According to HSE06+D3, Ca₃CdO₄ (space group Cmmm) has a calculated band-gap energy of 4.41 eV.
At the HSE level, GaS (space group R-3m) shows a calculated band-gap energy of 2.41 eV. Experimentally, GaS (3-layer polytype, R-3m) has a band gap of 2.55 eV (film, room-temperature photoluminescence).
At the r²SCAN level, Hf₅N₄ (space group P-3m1) shows a calculated band-gap energy of 0.00 eV.
According to HSE, half-Heusler ZrIrAs (space group F-43m) has a calculated band-gap energy of 1.07 eV.
According to HSE, ordered InAs₀.₂₅P₀.₇₅ (space group P-43m) has a calculated band-gap energy of 1.15 eV.
At the DD-r2SCANH with spin-orbit coupling level, K₂CdTe₂ (space group Ibam) shows a calculated band-gap energy of 3.27 eV.
According to HSE, Pb3TeO6 (space group C2/m) has a calculated band-gap energy of 2.98 eV.
At the HSE level, ScV₃O₉ (space group C2/c) shows a calculated band-gap energy of 4.11 eV.
At the HSE level, Cd₂PCl₂ (space group P2₁/c) shows a calculated band-gap energy of 2.36 eV.
At the HSE level, double perovskite NaLaMgWO₆ (space group C2/m) shows a calculated band-gap energy of 4.63 eV.
At the r²SCAN level, Y₆BiSe₃ (space group P2₁/m) shows a calculated band-gap energy of 0.00 eV.
According to r²SCAN, Ti₅AlPb₂ (space group I4/mcm) has a calculated band-gap energy of 0.00 eV.